First-principles data

| compound | case | functional | calculated smallest direct gap [eV] | observed |
|---|---|---|---|---|
| cubic perovskite SnPbO$_{3}$ | at p = 3 GPa | HSE | 4.117 | SnPbO3 (Fd-3m) at ambient pressure: band gap = 2.8 eV (powder, UV-vis diffuse reflectance) |